Computed values

| formula | symmetry | system | method | remark | volume per atom [Å^3/atom] | measured |
|---|---|---|---|---|---|---|
| Ta3S2 | I4/mmm | - | r2SCAN+D3(BJ) | doubtful: two programs disagree under rVV10 | 17.0 | Ta3S2 (Aem2): volume = 18.05 Å³/atom (diffraction) |
| cubic Rb3OI | Pm-3m | - | r²SCAN | - | 34.8 | - |
| cubic Pd3In | Pm-3m | (111) plane strained biaxially by +1.5% | r2SCAN+SOC | - | 16.2 | - |
| rhombohedral Si5C2Ge3 | R3m | at a pressure of 4 GPa | r²SCAN | - | 16.0 | - |